{"formula": "orthorhombic TaWSi4", "sg": "Cmmm", "xc": "r²SCAN", "heat of formation [eV/atom]": -0.34}
{"formula": "rock-salt ZrN", "sg": "Fm-3m", "xc": "r²SCAN", "heat of formation [eV/atom]": -1.94, "experiment": "formation enthalpy = -364.9 kJ/mol (NaCl type, 298 K)"}
{"formula": "orthorhombic La3AsS3", "sg": "Pnma", "xc": "r2SCAN+rVV10", "heat of formation [eV/atom]": -2.25}
{"formula": "orthorhombic rhodium monogermanide (RhGe)", "sg": "Pnma", "xc": "r²SCAN", "heat of formation [eV/atom]": -0.56, "experiment": "formation enthalpy = -110 kJ/mol (by direct synthesis calorimetry)"}
{"formula": "tetragonal La2RuRhGe2", "sg": "P-4m2", "xc": "r²SCAN", "heat of formation [eV/atom]": -0.86}
{"formula": "hexagonal TlZr3N2", "sg": "P63/mmc", "xc": "r2SCAN+rVV10", "heat of formation [eV/atom]": -1.43}
{"formula": "ThRhC2", "sg": "Amm2", "xc": "PBEsol", "heat of formation [eV/atom]": -0.33}
{"formula": "rhombohedral Sn4As3", "sg": "R-3m", "xc": "r2SCAN+rVV10", "heat of formation [eV/atom]": -0.09}